Calculated properties

- PbHf4C2As (P-6m2, #187): r²SCAN enthalpy of formation -1.0 eV per atom
- V6GeSi (Pm-3, #200), at 6 GPa: AM05 volume per atom 12 Å3/atom
- ZrTi5AlSb2 (zirconium titanium aluminum antimonide) (Amm2, #38): r²SCAN density of states N(E) averaged over approximately EF ± 0.2 eV 0.436 states/eV per atom
- Cu2Te (copper telluride) (P21/c, #14): vdW-DF3-opt2 enthalpy of formation 0.1 eV per atom [expt.: Cu2Te (phase not stated): formation enthalpy = -10 kcal/mol (298 K)]
- Nb-Ga compound Nb3Ga2 (P4/mbm, #127), on the lattice of Hf3Ga2: r2SCAN+SOC density of states N(E) averaged over approximately EF ± 0.2 eV 0.456 states/eV per atom
- C22H32S4 (P-1, #2): rVV10 B0 14 GPa
- Ag-Zn compound AgZn5 (P-62m, #189): PET-OMAD-S (machine-learned potential) lowest ω_opt(Γ) (< 0 if imaginary) 93.23 1/cm
- LiTaO3 (Pm-3m): GGA-PBEsol (remark: doubtful) reciprocal of the direction-averaged inverse hole effective mass 1.683 m0
- WMoO6 (tungsten molybdenum oxide) (R3m, #160), -0.5% biaxial strain in the (0001) plane: MS2 (remark: doubtful) reciprocal of the direction-averaged inverse hole effective mass 1.685 m0
- B2 PbTe, at 3 GPa: r2SCAN+SOC volume per atom 30 Å3/atom [expt.: PbTe (Fm-3m) at ambient pressure: volume = 33.73 Å³/atom (diffraction)]
- Rb2CoF6 (rubidium cobalt fluoride) (Fm-3m, #225), -3.6% uniaxial strain along [001], other dimensions held: HSE magnetization M 0.1 μB per atom
- NbCoNO (P4/nmm): BEEF-vdW volume per atom 10 Å3/atom